Computed values

We ran PBEsol on ordered PbZr0.5Ti0.5O3 in Pmm2, orthorhombic and found that its volume is 14 Å³/atom.
We ran LDA on FeB-type TiSi in Pnma, orthorhombic and found that its volume is 14 Å³/atom.
We ran LDA on In2BSbAs2 in Imm2, orthorhombic (-2.25% biaxial strain in the (001) plane) and found that its volume is 23 Å³/atom.
When InBSbAs in P3m1, trigonal is calculated with PBEsol, the volume is 21 Å³/atom.
As measured, Pt (Fm-3m) has a volume of 15.08 Å³/atom (diffraction). When Pt is calculated with GFN1-xTB (tight binding), the volume is 17 Å³/atom.
We ran LDA on ordered W0.5Mo0.5S2 in P-6m2, hexagonal and found that its volume is 17 Å³/atom.
When gold aluminum oxide (AuAlO2) in P3m1, trigonal is calculated with MACE-MPA-0 (machine-learned potential), the volume is 14 Å³/atom.
When Si3Ge3N8 in Pm (+0.5% biaxial strain in the (001) plane) is calculated with PBE, the volume is 12 Å³/atom.
When unstrained CuO (C2/c) is measured, the volume is 10.13 Å³/atom (diffraction). When copper oxide (CuO) in P42/mmc, tetragonal (-1.2% biaxial strain in the (001) plane) is calculated with SevenNet-l3i5 (machine-learned potential), the volume is 11 Å³/atom.
We ran MACE-MPA-0 (machine-learned potential) on calcium manganese tin oxide (CaMnSnO4) in Imma, orthorhombic and found that its volume is 14 Å³/atom.
In the lab, unstrained CdTe (F-43m) shows a volume of 34.01 Å³/atom (diffraction). When cadmium telluride (CdTe) (+1.5% biaxial strain in the (001) plane) is calculated with Stillinger-Weber (force field), the volume is 35 Å³/atom.
We ran PBEsol on Ga4Sb3P in P-43m and found that its volume is 26 Å³/atom.
Experiment gives Li7Sn2 (Cmmm) a volume of 17.84 Å³/atom (diffraction). When Li7Sn2 intermetallic in Cmmm, orthorhombic is calculated with rev-vdW-DF2, the volume is 18 Å³/atom.
We ran PET-OMat-S (machine-learned potential) on BBiO4 in I-4 and found that its volume is 15 Å³/atom.
In experiments on unstrained BiFeO3 (R3c), the volume is 12.47 Å³/atom (295 K, diffraction). When bismuth iron oxide (BiFeO3) in R3c, rhombohedral (+0.5% biaxial strain in the (0001) plane) is calculated with PBEsol (remark: not the ground state), the volume is 12 Å³/atom.
We ran PET-OMat-S (machine-learned potential) on gallium aluminum oxide (GaAlO3) in Cm, monoclinic (+1.5% biaxial strain in the (001) plane) and found that its volume is 11 Å³/atom.